DFT results

Q: What does HSE give for HfSnO3 in R-3?
A: The theoretical smallest direct gap is 4.40 eV and the theoretical electronic band gap E_g with SOC included is 3.28 eV.

Q: What does r²SCAN give for cubic Ba8Lu3HfTa4O24 in Pm-3m?
A: The compression modulus is 163 GPa.

Q: What does r²SCAN give for the (110) surface of tetragonal GeSiS4 in I-4?
A: The surface energy σ is 0.54 J/m^2.

Task: estimate the r2SCAN+rVV10 result for orthorhombic mercury zinc beryllium telluride (HgZnBeTe3) in C2221.
Answer: V/N 27.9 Å³/atom

Task: estimate the HSE result for monoclinic AuPO3 in P21/c.
Answer: theoretical smallest direct gap 4.00 eV and theoretical electronic band gap E_g with SOC included 3.83 eV

Task: estimate the r2SCAN+rVV10 result for hexagonal EuHg4P12Te in P-6.
Answer: V/N 22.1 Å³/atom

Task: estimate the r2SCAN+rVV10 result for Na2Ba3O4 in P-3m1.
Answer: compression modulus 70 GPa

Q: What does r²SCAN give for triclinic Ag8InAl6MoF32 in P-1?
A: The theoretical energy band gap is 1.11 eV.

Q: What does HSE give for NaSbS2 in P1?
A: The theoretical smallest direct gap is 2.60 eV, the theoretical electronic band gap E_g with SOC included is 2.45 eV, the crystal density is 3.44 g cm⁻³ and the energy relative to competing phases is 21 meV/atom.
Experimentally, NaSbS2 (C2/c) has an optical gap of 1.73 eV (at room temperature, by diffuse reflectance, on a powder). Experimentally, NaSbS2 (alloy, Fm-3m) has a smallest direct gap of 2.0 eV (film, optical absorption). Experimentally, NaSbS2 (β, NaCl type, high-temperature modification, Fm-3m) has a density of 3.6 g/cm³ (X-ray density).

Q: What does r²SCAN give for monoclinic MoTe2O7 in P21/c?
A: The E_f is -1.47 eV per atom.

Q: What does r²SCAN give for the (01-12) surface of rhombohedral cesium copper telluride (CsCuTe) in R-3 (remark: perhaps lowered by a distortion)?
A: The surface energy σ is 0.18 J/m^2.

Q: What does r²SCAN give for orthorhombic barium iridium telluride (BaIrTe3) in Pnma?
A: The V/N is 30.7 Å³/atom.

Q: What does r²SCAN give for the (100) surface of orthorhombic chromium vanadium molybdenum oxide (Cr2VMo2O12) in Pbcn?
A: The surface energy σ is 0.47 J/m^2.

Q: What does r2SCAN+U give for orthorhombic titanium tungsten oxide (Ti4W6O25) in Cmc21?
A: The E_f is -2.51 eV per atom.

Q: What does r²SCAN give for tetragonal intermetallic HfZnGa2 in I4/mmm?
A: The V/N is 16.5 Å³/atom.

Task: estimate the r2SCAN+rVV10 result for the (100) surface of triclinic Tl2WO4 (thallium tungstate) in P-1 (alt. termination).
Answer: surface energy σ 0.45 J/m^2

Task: estimate the r²SCAN result for trigonal intermetallic ScRu3Al2 in P-3m1 (remark: the magnetic order is undecided).
Answer: max. atomic moment 0.29 μB, net magnetization 0.06 T, unsigned degree of spin polarisation at E_F 15 % and energy change from FM to the most stable non-FM ordering 0.0 meV per magnetic atom

Task: estimate the r2SCAN+rVV10 result for LiLu2CuSe4 in Pm.
Answer: E_f -1.60 eV per atom

Q: What does r²SCAN give for Ca2Y2HfSi3O13 in P21/m?
A: The theoretical smallest direct gap is 5.68 eV.

Q: What does r²SCAN give for the (100) surface of cubic TaO (tantalum monoxide) in Pm-3m?
A: The surface energy σ is 1.82 J/m^2.

Q: What does r2SCAN+rVV10, for its lowest face give for rhombohedral barium telluride (Ba4Te3) in R-3m?
A: The γ_s is 0.35 J/m^2 and the work function is 2.69 eV.

Q: What does r²SCAN give for monoclinic Zr4N2H in C2/m?
A: The V/N is 14.0 Å³/atom.

Task: estimate the r2SCAN+rVV10 result for CrTa2Re2O15 in C2.
Answer: V/N 13.2 Å³/atom

Task: estimate the r²SCAN result for hexagonal silver copper gallium oxide (AgCuGa2O4) in P-6m2.
Answer: V/N 11.5 Å³/atom